DFT results

PBE+D3(BJ) run on zinc-blende BP, (110) face, 8.0 Å film finished: ionization potential (IP) = 5.74 eV
r2SCAN run on CaI2 in Pnnm, orthorhombic, (001) face, 11.4 Å film finished: ionization potential (IP) = 6.25 eV
PBE+D3(BJ) run on ZrHfS4 in C2/m, monoclinic, two-dimensional (2D) nanosheet, 4 layers finished: ionization potential (IP) = 6.30 eV
PBE+D3(BJ) run on GaS in P-6m2, hexagonal, two-dimensional (2D) nanosheet, 2 layers finished: ionization potential (IP) = 5.98 eV; vs measured: GaS (P63/mmc): ionisation energy = 6.5 eV (ultraviolet photoemission in ultrahigh vacuum)
HSE03 run on YScInN3 in Imm2, (010) surface, 7.0 Å film finished: ionization potential (IP) = 4.30 eV
HSE06@PBE run on phenacite-type Ge3N4, (0001) face, 4.6 Å film finished: ionization potential (IP) = 6.90 eV
r2SCAN run on Ge5STe4 in Cm, monoclinic, (010) face, 8.2 Å film finished: ionization potential (IP) = 4.78 eV
PBE run on tetragonal scheelite VBiO4, (001) face, 11.6 Å film finished: ionization potential (IP) = 7.19 eV
LDA run on WSSe in R3m, rhombohedral, two-dimensional (2D) nanosheet, 3 layers (remark: doubtful) finished: ionization potential (IP) = 4.08 eV
HSEsol run on HgCdSeTe in R3m, rhombohedral, (11-20) face, 8.9 Å film finished: ionization potential (IP) = 5.79 eV
PBEsol run on AlInAsSb in R3m, rhombohedral, (11-20) face, 3.9 Å film finished: ionization potential (IP) = 4.93 eV
r2SCAN run on B3 AlP, (110) face, 5.8 Å film finished: ionization potential (IP) = 5.77 eV
PBEsol run on TiZrS4 in P21/m, monoclinic, (010) face, 5.5 Å film finished: ionization potential (IP) = 6.13 eV
r2SCAN run on AuBr, two-dimensional (2D) nanosheet finished: ionization potential (IP) = 5.64 eV
PBE run on CsNa2BO3 in Pmmn, (100) surface, 5.9 Å film finished: ionization potential (IP) = 2.75 eV
PBEsol run on Ga3P2As in I-4m2, (100) surface, 5.8 Å film finished: ionization potential (IP) = 5.19 eV
PBE run on AlIn2P2As in P3m1, trigonal, (11-20) face, 8.3 Å film finished: ionization potential (IP) = 5.32 eV
HSE06@PBE run on AlGaSb2 in R3m, rhombohedral, (11-20) face, 8.6 Å film finished: ionization potential (IP) = 4.94 eV
HSE06@PBE run on WO2Br2 in Pmma, orthorhombic, two-dimensional (2D) nanosheet, 2 layers finished: ionization potential (IP) = 7.50 eV
optB88-vdW run on In2PAs in I-42d, tetragonal, (110) face, 6.4 Å film finished: ionization potential (IP) = 5.12 eV
PBEsol+D3 run on BiSbSe2Te in R-3m, sheet, 3 layers finished: ionization potential (IP) = 5.34 eV
r2SCAN run on GeSb2Se2Te2 in R3m, sheet, 1 layer (remark: doubtful) finished: ionization potential (IP) = 5.31 eV
optB88-vdW run on Sn3ZrSe8 in P-3m1, trigonal, two-dimensional (2D) nanosheet, 1 layer finished: ionization potential (IP) = 6.34 eV
PW91 run on wurtzite CuCl in P63mc, hexagonal, (11-20) face, 7.7 Å film finished: ionization potential (IP) = 5.25 eV
PBE+D3 run on Sn2SSe3 in Pm, monoclinic, two-dimensional (2D) nanosheet, 3 layers (remark: doubtful) finished: ionization potential (IP) = 6.41 eV
PBEsol run on Sn3TiS7Se, two-dimensional (2D) nanosheet (remark: doubtful) finished: ionization potential (IP) = 6.44 eV
PBEsol run on TiO2 in P3121, trigonal, (10-11) face, 3.9 Å film finished: ionization potential (IP) = 7.47 eV; vs measured: TiO2 (anatase, I41/amd): ionisation energy = 7.3 eV (valence band maximum relative to vacuum)
PBEsol run on Sn3S4Se2, two-dimensional (2D) nanosheet (remark: doubtful) finished: ionization potential (IP) = 6.11 eV
PBE+D3(BJ) run on 1T-PtSe2 in P-3m1, trigonal, two-dimensional (2D) nanosheet, 1 layer finished: ionization potential (IP) = 5.65 eV
PBEsol run on MgGe5O6, two-dimensional (2D) nanosheet (remark: doubtful) finished: ionization potential (IP) = 5.36 eV
WC run on CdHgSTe in P3m1, trigonal, (11-20) face, 4.4 Å film finished: ionization potential (IP) = 5.49 eV
HSE06@PBE run on GaInN2 in Pmc21, orthorhombic, (010) face, 17.5 Å film finished: ionization potential (IP) = 5.88 eV